revTPSS run on CoPS in Pmn21, #31, +2% strain along the [100] axis, no transverse cell relaxation finished: energy relative to the unstrained cell = 4.521 meV/atom, uniaxial stress, positive in tension = 5.476 GPa
HISS run on Ru2SiP in P4/mmm, #123 finished: density of states within about 0.2 eV of the Fermi level = 0.308 states/eV per atom
MACE-MPA-0+D3(BJ) (machine-learned potential) run on Ca4O4BrCl3 in Cm, #8 finished: bulk modulus = 26 GPa
PBEsol run on La2PtAl3 in R-3m, #166 finished: volume = 20.6 Å³/atom
MS1 run on MnCu2Al3 in Cmmm, #65 finished: net magnetic moment = 0.00 μB/atom
PBEsol run on Zr5VC6 in P-3m1, #164 finished: lowest optical phonon at the zone centre (negative if imaginary) = 98.12 cm⁻¹, resistivity from phonons at 300 K (in the basal plane) = 130.9 μΩ cm, resistivity from phonons at 300 K (along c) = 112.1 μΩ cm, electron-phonon coupling constant λ = 0.769, electrons' mean free path at 300 K = 2.711 nm
MACE-MPA-0 (machine-learned potential) run on CsLi2RhCl6 in R-3, #148 (remark: without LO-TO splitting) finished: highest zone-center phonon frequency = 309 cm-1
r²SCAN run on Ti3MoN4 in P-6m2, on the lattice of W3MoN4 finished: phonon-limited resistivity at 300 K = 67.9 μΩ cm
HSE12s+SOC run on stannite Cu2HgGeS4 in I-42m, #121 finished: computed smallest direct gap = 1.458 eV; vs experiment: Cu2HgGeS4 (high-temperature orthorhombic, Pmn21): band gap = 1.6 eV
HSE06 run on Cs2K2BeAs2 in R-3m finished: computed band gap = 1.34 eV
r²SCAN run on MgGa2SnN4 in I-42m, #121 finished: hole mass (harmonic mean over directions) = 0.421 m_e
PBEsol run on SrMg3La2 in P4/mmm finished: elastic constant C33 = 41.80 GPa, elastic constant C44 = 30.54 GPa, Drude plasma energy (mean over directions) = 2.764 eV, Drude plasma energy (in the basal plane) = 2.830 eV, Drude plasma energy (along c) = 2.626 eV, resistivity times mean free path, ρλ (mean over directions) = 20.69 10⁻¹⁶ Ω m²
PBEsol run on ordered In0.5Ga0.5S in Pmn21, #31 finished: longitudinal speed of sound in a polycrystal = 3.776 km/s, transverse speed of sound in a polycrystal = 2.284 km/s, elastic Debye temperature = 271.0 K
HSE06 run on Y2AgAuTe in Amm2, #38 finished: volume = 26.7 Å³/atom
r²SCAN run on Cu2HgGeS2Se2 in Fmm2, #42 finished: volume = 21.5 Å³/atom
r²SCAN run on RbLiHgTe2 in I-4m2 finished: volume = 32.6 Å³/atom
GLLB-SC run on HgZn3S3Se in P3m1, #156 finished: hole mass (harmonic mean over directions) = 0.409 m_e
LDA run on argutite (GeO2), -2% uniaxial strain parallel to [110] finished: volume = 9.0 Å³/atom; vs experiment: unstrained GeO2 (P42/mnm): volume = 9.20 Å³/atom (diffraction)
r²SCAN run on RuNiSn4 in R-3m, #166 finished: density = 8.527 g/cm³, mean distance to the nearest neighbour = 2.706 Å, lattice constant a = 4.435 Å, lattice constant c = 21.77 Å, mean distance from the Ru site to its 8 nearest neighbours = 2.727 Å
r²SCAN run on W2MoCr in Fm-3m, #225 finished: bulk modulus = 295 GPa
r²SCAN run on BaCaMg6La4 in I4/mmm finished: formation energy = -0.09 eV/atom
RPA@r2SCAN run on B19 VPt in Pmma, #51 (remark: doubtful: it includes the strain energy of another functional's geometry) finished: formation energy = -0.62 eV/atom
MACE-MPA-0 (machine-learned potential) run on Ba3SiS4O in R3m finished: elastic constant C44 = 6.58 GPa, Poisson's ratio (Hill average) = 0.376, longitudinal speed of sound in a polycrystal = 3.921 km/s, transverse speed of sound in a polycrystal = 1.746 km/s, elastic Debye temperature = 192.2 K
GW (G0W0@HSE06) run on Tl2HSeBr in P21/m, #11 finished: computed band gap = 2.83 eV